Computed values

| formula | symmetry | experiment | theory | average volume per atom [Å^3/atom] |
|---|---|---|---|---|
| CaIn | Pm-3m | - | r2SCAN | 28.3 |
| Tl2S (thallium(I) sulfide) | P63/mmc | Tl2S (R3): volume = 28.91 Å³/atom (diffraction) | HSE06+D3 | 29.3 |
| rhombohedral Cr2Se3 | R-3 | volume = 19.49 Å³/atom (diffraction) | r2SCAN+rVV10 | 20.1 |
| CsH (cesium hydride) | I41md | CsH (Fm-3m): volume = 32.40 Å³/atom (diffraction) | r2SCAN | 31.2 |
| Na2SrHgSb2 | Pmc21 | - | r2SCAN+rVV10 | 28.9 |
| CaMgPH | P4/nmm | - | r2SCAN | 17.5 |
| Hf2SbN2 | I4/mmm | - | PBE | 17.8 |
| AlHS2 | P21 | - | r2SCAN | 20.1 |
| Nb4C2PCl2 | R3m | - | r2SCAN+rVV10 | 15.4 |
| K2NiF6 (potassium hexafluoronickelate(IV)) | Fm-3m | - | r2SCAN+rVV10 | 13.9 |
| BaLu2F8 | C2/m | - | r2SCAN | 13.5 |
| NbWHSe4 | P-6m2 | - | optB86b-vdW | 18.8 |
| LiRu2Rh2 | R-3m | - | r2SCAN | 13.6 |
| Ag3YCl6 | R-3 | - | r2SCAN | 25.1 |
| Pb2SBr2 | R-3m | - | r2SCAN+rVV10 | 31.2 |
| Tl4SrV2O8 | I41/a | - | r2SCAN+rVV10 | 17.6 |